| formula | symmetry | system | method | remark | result | expt. |
|---|---|---|---|---|---|---|
| α-N | Pa-3, cubic | at 3 GPa | SevenNet-0+D3(BJ) (machine-learned potential) | without LO-TO splitting | maximum zone-center phonon frequency (no LO-TO splitting) 2460 cm^-1 | N2 (Pa-3) at ambient pressure: highest zone-centre phonon = 2328 cm⁻¹ (Raman) |
| C4 Si1 Ta2 W1 | P3m1, trigonal | (0001) biaxial strain, ε = -1.6% | DFT-LDA | - | N(E) within ~0.2 eV of EF 0.497 states/eV per atom; energy relative to the unstrained structure 6.760 meV/atom; average in-plane normal stress (+ tensile, − compressive) -5.528 GPa | - |
| Mg2 Pt1 Sn1 | P4/mmm, tetragonal | - | r2SCAN meta-GGA | - | formation energy per atom -0.51 eV per atom | - |
| Al1 Bi1 Cl1 S4 Sb1 | Cm, monoclinic | cell parameters taken from BiSbAlS4Br | SevenNet-l3i5+D3(BJ) (machine-learned potential) | without LO-TO splitting | maximum zone-center phonon frequency (no LO-TO splitting) 336 cm^-1 | - |
| TlGa2AlAs4 | I-42m | - | PET-OMAD-S (machine-learned potential) | without LO-TO splitting | maximum zone-center phonon frequency (no LO-TO splitting) 358 cm^-1 | - |
| SrInAs | P3m1 | - | WC | without LO-TO splitting | maximum zone-center phonon frequency (no LO-TO splitting) 167 cm^-1 | - |
| Ge1 Mo1 N4 Na2 | I-4, tetragonal | [001] axis strained uniaxially by -0.8% | r2SCAN meta-GGA | - | average strain perpendicular to the loading direction 0.282 % | - |
| rutile SnO2 | P42/mnm | +1.6% uniaxial strain along [110] | LAK | - | energy relative to the unstrained structure 3.191 meV/atom; applied uniaxial stress (σ > 0 for tension) 5.513 GPa | - |